Q: What does DFT (PBEsol) give for MoSnTi₂S₈ in C2/m?
A: The average volume per atom is 19.8 Å^3/atom.

Task: estimate the revPBE result for HfZr₂SiO₈ in I4̄m2 (remark: doubtful: it includes the strain energy of another functional's geometry).
Answer: formation energy per atom -2.95 eV/atom

Task: estimate the DFT (PBEsol) result for WZrCu₂O₆ in R3̄.
Answer: average volume per atom 11.1 Å^3/atom

Task: estimate the HSE06@PBE result for Zn₄SbB₃O₁₀ in Cm (+3% [100] uniaxial strain).
Answer: calculated minimum direct band gap 4.183 eV

Task: estimate the PET-OMAD-S (machine-learned potential) result for ordered HfW₀.₅Mo₁.₅N₃ in P3m1 (-1.5% (0001) biaxial strain).
Answer: energy difference ΔE with respect to the unstrained lattice 7.554 meV atom⁻¹ and mean biaxial stress (tension positive) -8.177 GPa

Q: What does DFT (r2SCAN) give for half-Heusler FeTaSb?
A: The elastic constant C44 is 82.63 GPa, the Poisson's ratio (Hill) is 0.280, the polycrystalline longitudinal sound velocity is 5.283 km/s, the aggregate shear-wave velocity VS is 2.921 km/s and the Debye characteristic temperature from elastic data is 374.9 K.

Task: estimate the DFT (PBEsol) result for Nb₅Ta₂C₇ in C2/m (C2/m chemical order, 33% hetero-pairs).
Answer: average volume per atom 11.0 Å^3/atom

Task: estimate the rev-vdW-DF2 result for rhenium ditelluride in Pa3̄ (remark: without LO-TO splitting).
Answer: maximum zone-center phonon frequency (no LO-TO splitting) 177 1/cm

Q: What does PET-OMat-S+D3(BJ) (machine-learned potential) give for wurtzite zinc monosulfide (+1.5% [0001] uniaxial strain)?
A: The lowest optical phonon frequency at Γ (imaginary shown as negative) is 71.61 1/cm.

Q: What does DFT (PBE) give for TiCoGa5 in P4/mmm (+1% uniaxial strain along [001])?
A: The mean transverse strain ε_trans is -0.301 %.

Q: What does DFT (PBE) give for Na2CuF4 in P21/c (+3% uniaxial strain along [010])?
A: The magnetization M is 0.14 μB/atom.

Q: What does DFT (PBE) give for Fe₄TaSc in P6₃mc?
A: The ρ_calc is 9.110 g/cm3, the mean nearest-neighbour (NN) spacing is 2.558 angstrom, the lattice constant a is 4.884 angstrom, the c-axis length is 7.930 angstrom and the avg. NN distance at the Sc site (16 neighbors) is 2.888 angstrom.

Task: estimate the DFT (PBE) result for HfPbO₂S in P4/mmm (under 5 GPa pressure).
Answer: average volume per atom 17.1 Å^3/atom

Q: What does PBE+D3(BJ) give for BiSb3S2Te4 in Cm?
A: The lattice constant a is 19.52 angstrom, the b-axis lattice constant is 4.173 angstrom, the c-axis length is 7.219 angstrom, the ρ_calc is 6.546 g/cm3, the mean nearest-neighbour (NN) spacing is 2.890 angstrom and the cell angle beta (conventional cell) is 97.67 degrees.

Task: estimate the DFT (PBE) result for ordered Sn₀.₂Ge₀.₈S in I4/mmm.
Answer: average volume per atom 21.5 Å^3/atom

Task: estimate the DFT (PBEsol) result for Ru₂Nb in P6₄22 (under 4.5 GPa pressure).
Answer: density of electronic states g(E) within roughly 0.2 eV on either side of the Fermi level 1.221 states/eV per atom

Q: What does DFT-LDA give for HgCd₂F₆ in P3̄m1 (+1.5% (0001) biaxial strain) (remark: doubtful)?
A: The orientationally averaged effective hole mass (harmonic average) is 7.369 mₑ.

Q: What does PBEsol+U give for corundum V2O3 in R-3c (+1.5% biaxial strain in the (0001) plane) (remark: doubtful)?
A: The density of electronic states g(E) within roughly 0.2 eV on either side of the Fermi level is 0.182 states/eV per atom and the spin polarization near the Fermi level is 100 %.

Task: estimate the PET-OMat-S (machine-learned potential) result for MnFe2PdNi8 in P4mm (remark: without LO-TO splitting).
Answer: maximum zone-center phonon frequency (no LO-TO splitting) 277 1/cm

Q: What does DFT (PBEsol) give for beta-gallium sesquioxide in C2/m?
A: The minimum first-shell coordination distance d_min of Ga is 1.839 angstrom and the maximum first-shell Ga–neighbour separation r_max is 2.080 angstrom.

Q: What does WC give for ordered CdSe₀.₅Te₀.₅ in R3m?
A: The formation energy per atom is -0.44 eV/atom.

Task: estimate the rigid-ion Morse (force field) result for Mg5ZnO6 in C2/m (+1.5% biaxial strain in the (010) plane).
Answer: average volume per atom 9.6 Å^3/atom

Task: estimate the DFT (PBE) result for RuMoRbAs₂ in I4̄m2 (+2.4% [110] uniaxial strain).
Answer: mean transverse strain ε_trans -0.836 %

Task: estimate the DFT (PBEsol) result for MoW₂O₉ in Cmmm (+3% (001) biaxial strain).
Answer: average volume per atom 15.9 Å^3/atom

Q: What does rev-vdW-DF2 give for ordered In₀.₅Ga₀.₅As₀.₅Sb₀.₅ in Pmm2?
A: The average volume per atom is 29.9 Å^3/atom.

Task: estimate the r2SCAN+rVV10 result for ReNbS₄ in P6̄m2.
Answer: lowest optical phonon frequency at Γ (imaginary shown as negative) 28.20 1/cm

Task: estimate the DFT-LDA result for lithium fluoride in Fm3̄m.
Answer: ρ_calc 2.879 g/cm3, mean nearest-neighbour (NN) spacing 1.956 angstrom, lattice constant a 3.912 angstrom and avg. NN distance at the Li site (6 neighbors) 1.956 angstrom
Experiment gives it a density of 2.64 g/cm³ (NaCl type) and a = 4.018 Å.

Task: estimate the DFT (r2SCAN) result for Mn₃IrF₁₂ in Im3̄m.
Answer: maximum site-projected spin moment 4.130 μ_B

Task: estimate the DFT (PBEsol) result for Li2La2Ti3O10 in I4/mmm (+0.75% biaxial strain in the (110) plane).
Answer: lattice constant a 3.842 angstrom, c-axis length 26.44 angstrom, ρ_calc 5.066 g/cm3, mean nearest-neighbour (NN) spacing 1.980 angstrom, minimum first-shell coordination distance d_min of La 2.515 angstrom and maximum first-shell La–neighbour separation r_max 2.874 angstrom
Experimentally, unstrained Li2La2Ti3O10 (I4/mmm) has a = 3.83, c = 26.56 Å (powder X-ray diffraction).

Task: estimate the DFT-LDA result for SnPb₃SeTe₃ in P4/mmm.
Answer: lowest optical phonon frequency at Γ (imaginary shown as negative) -38.81 1/cm

Task: estimate the DFT (PBEsol) result for Ca2PF in P-3m1.
Answer: orientationally averaged effective hole mass (harmonic average) 0.415 mₑ

Task: estimate the PBE+U result for V₂CoBa₃O₉ in P3̄m1.
Answer: average volume per atom 12.9 Å^3/atom